With r2SCAN+rVV10 shifted to the HSE06 gap, we obtain for Cs2CeAsS3Cl2 [Pnma, orthorhombic] a n_a(589 nm) of 1.94, a refractive index for 589 nm light polarised parallel to the b-axis of 2.05 and a n (E ∥ c, λ = 589 nm) of 1.97.
Calculations on KLu(SeO4)2 [R-3, rhombohedral] with r2SCAN shifted to the HSE06 gap yield a RI at 589 nm (polarization ⊥ c) of 1.70 and a n (E ∥ c, λ = 589 nm) of 1.72.
Calculations on BiMoF6 [R-3, rhombohedral] with r2SCAN+U shifted to the HSE06 gap yield a RI at 589 nm (polarization ⊥ c) of 1.71 and a n (E ∥ c, λ = 589 nm) of 1.74.
With r2SCAN shifted to the HSE06 gap, we obtain for Sr4BiO7 [P2_1, monoclinic] an index of refraction at 589 nm along a principal axis tilted 39° from a of 1.97, a refractive index for 589 nm light polarised parallel to the b-axis of 2.09 and a principal refractive index at 589 nm (axis inclined 29° to c) of 2.16.
With r2SCAN+rVV10 shifted to the HSE06 gap, we obtain for RhAsS4 [C2/m, monoclinic] a n(589 nm) for E ⊥ bc of 3.14, a n (E ∥ c, λ = 589 nm) of 4.25 and a refractive index for 589 nm light polarised parallel to the b-axis of 4.59.
With r2SCAN shifted to the HSE06 gap, we obtain for LaIrF7 [P2_1/c, monoclinic] an index of refraction at 589 nm along a principal axis tilted 27° from a of 1.64, a refractive index for 589 nm light polarised parallel to the b-axis of 1.70 and a principal refractive index at 589 nm (axis inclined 56° to c) of 1.83.
Calculations on K3PaGe2O8 [P-3m1, trigonal] with r2SCAN shifted to the HSE06 gap yield a RI at 589 nm (polarization ⊥ c) of 1.75 and a n (E ∥ c, λ = 589 nm) of 1.79.
With r2SCAN shifted to the HSE06 gap, we obtain for aluminum(III) oxide (Al2O3) [P-31c, trigonal] a RI at 589 nm (polarization ⊥ c) of 1.70 and a n (E ∥ c, λ = 589 nm) of 1.69. When Al2O3 (R-3c) is measured, the refractive index is 1.7708 (at 546 nm, in the basal plane, 293 K). When Al2O3 (sapphire, R-3c) is measured, the refractive index is 1.76 (single crystal, along c, fast axis).
With r2SCAN shifted to the HSE06 gap, we obtain for RaSi7P10 [P1] a refractive index at 589 nm nearly normal to the bc plane of 3.49, a refractive index n for 589 nm light polarised almost normal to the a–b plane of 3.54 and a refractive index at 589 nm for light polarized at 5° to b of 3.61.
Calculations on Ti9O17 [P-1, triclinic] with r2SCAN+U shifted to the HSE06 gap yield an index of refraction at 589 nm along a principal axis tilted 56° from a of 1.76, a principal refractive index at 589 nm (axis inclined 35° to c) of 2.28 and a refractive index at 589 nm for light polarized at 22° to b of 2.35.
Calculations on Na3Ca2TaSe6 [C2/m] with r2SCAN+rVV10 shifted to the HSE06 gap yield a refractive index n for 589 nm light polarised almost normal to the a–b plane of 3.41, a refractive index for 589 nm light polarised parallel to the b-axis of 3.54 and an index of refraction at 589 nm along a principal axis tilted 10° from a of 3.70.
With r2SCAN+rVV10 shifted to the HSE06 gap, we obtain for BaAs2Te4 [Fdd2, orthorhombic] a n_a(589 nm) of 4.04, a refractive index for 589 nm light polarised parallel to the b-axis of 5.08 and a n (E ∥ c, λ = 589 nm) of 3.61.
Calculations on C16H14F6N4O6S2Te2 [P-1, triclinic] with r2SCAN+rVV10 shifted to the HSE06 gap yield an index of refraction at 589 nm along a principal axis tilted 56° from a of 1.68, a principal refractive index at 589 nm (axis inclined 37° to c) of 2.32 and a refractive index at 589 nm for light polarized at 21° to b of 3.77.
With r2SCAN+rVV10 shifted to the HSE06 gap, we obtain for SrAc2S4 [I-42d, tetragonal] a RI at 589 nm (polarization ⊥ c) of 2.52 and a n (E ∥ c, λ = 589 nm) of 2.54.
Calculations on Cs2Ac2US6 [C2/m, monoclinic] with r2SCAN+rVV10 shifted to the HSE06 gap yield a refractive index along c* at a wavelength of 589 nm of 1.94, a n_a(589 nm) of 2.07 and a refractive index for 589 nm light polarised parallel to the b-axis of 2.07.
With r2SCAN+rVV10 shifted to the HSE06 gap, we obtain for C15H13MnNO5 [P-1, triclinic] an index of refraction at 589 nm along a principal axis tilted 10° from a of 1.74, a principal refractive index at 589 nm (axis inclined 7° to c) of 1.87 and a refractive index at 589 nm nearly normal to the ac plane of 1.97.
With r2SCAN+U+rVV10 shifted to the HSE06 gap, we obtain for HgCoCl4 [P-42c, tetragonal] a RI at 589 nm (polarization ⊥ c) of 1.91 and a n (E ∥ c, λ = 589 nm) of 1.93.
With r2SCAN+rVV10 shifted to the HSE06 gap, we obtain for caesium tetraphenylborate (C24H20BCs) [I-42m, tetragonal] a RI at 589 nm (polarization ⊥ c) of 1.82 and a n (E ∥ c, λ = 589 nm) of 1.73.
With r2SCAN+rVV10 shifted to the HSE06 gap, we obtain for TbH2I [R-3m, rhombohedral] a RI at 589 nm (polarization ⊥ c) of 2.67 and a n (E ∥ c, λ = 589 nm) of 2.48.
Calculations on Cs2Sn2O3 [Pnma] with r2SCAN+rVV10 shifted to the HSE06 gap yield a n_a(589 nm) of 2.01, a refractive index for 589 nm light polarised parallel to the b-axis of 2.10 and a n (E ∥ c, λ = 589 nm) of 2.05.
Calculations on manganese(III) arsenate (MnAsO4) [P2_1/c, monoclinic] with r2SCAN+U shifted to the HSE06 gap yield an index of refraction at 589 nm along a principal axis tilted 48° from a of 1.98, a refractive index for 589 nm light polarised parallel to the b-axis of 2.01 and a principal refractive index at 589 nm (axis inclined 15° to c) of 2.07.
With r2SCAN+rVV10 shifted to the HSE06 gap, we obtain for KHfCl14 [P1, triclinic] an index of refraction at 589 nm along a principal axis tilted 60° from a of 1.57, a refractive index at 589 nm for light polarized at 34° to b of 2.01 and a principal refractive index at 589 nm (axis inclined 5° to c) of 2.13.
With r2SCAN shifted to the HSE06 gap, we obtain for KAs4O6(N3) [P6/mmm] a RI at 589 nm (polarization ⊥ c) of 1.87 and a n (E ∥ c, λ = 589 nm) of 2.02.
Calculations on CsLiSnO3 [P21/m] with r2SCAN shifted to the HSE06 gap yield an index of refraction at 589 nm along a principal axis tilted 24° from a of 1.80, a principal refractive index at 589 nm (axis inclined 48° to c) of 1.84 and a refractive index for 589 nm light polarised parallel to the b-axis of 1.87.
Calculations on Cs2PbCl4 [I4/mmm] with r2SCAN+rVV10 shifted to the HSE06 gap yield a RI at 589 nm (polarization ⊥ c) of 1.87 and a n (E ∥ c, λ = 589 nm) of 1.80.
Calculations on Ge2SiAs3 [C2/m] with r2SCAN+rVV10 shifted to the HSE06 gap yield a n_a(589 nm) of 3.88, a refractive index for 589 nm light polarised parallel to the b-axis of 4.03 and a refractive index along c* at a wavelength of 589 nm of 4.14.
With r2SCAN+rVV10 shifted to the HSE06 gap, we obtain for K3CeSc3Se8 [R-3m, rhombohedral] a RI at 589 nm (polarization ⊥ c) of 2.87 and a n (E ∥ c, λ = 589 nm) of 2.37.
Calculations on zircon-type thorium orthogermanate with r2SCAN shifted to the HSE06 gap yield a RI at 589 nm (polarization ⊥ c) of 1.87 and a n (E ∥ c, λ = 589 nm) of 1.93. As measured, it has a refractive index of 1.954 (at 589 nm, along c, polarizing microscope).
Calculations on CuZnPtO4 [Imma, orthorhombic] with r2SCAN shifted to the HSE06 gap yield a n_a(589 nm) of 2.49, a refractive index for 589 nm light polarised parallel to the b-axis of 2.57 and a n (E ∥ c, λ = 589 nm) of 2.40.
Calculations on HgIn2PaBr6 [C2, monoclinic] with r2SCAN+rVV10 shifted to the HSE06 gap yield a n_a(589 nm) of 0.37, a refractive index along c* at a wavelength of 589 nm of 2.36 and a refractive index for 589 nm light polarised parallel to the b-axis of 2.43.
Calculations on LiYI3 [P21/m] with r2SCAN+rVV10 shifted to the HSE06 gap yield a refractive index for 589 nm light polarised parallel to the b-axis of 1.85, an index of refraction at 589 nm along a principal axis tilted 34° from a of 1.96 and a principal refractive index at 589 nm (axis inclined 31° to c) of 2.20.
Calculations on actinium oxyfluoride (AcOF) [R-3m, rhombohedral] with r2SCAN shifted to the HSE06 gap yield a RI at 589 nm (polarization ⊥ c) of 1.81 and a n (E ∥ c, λ = 589 nm) of 1.80.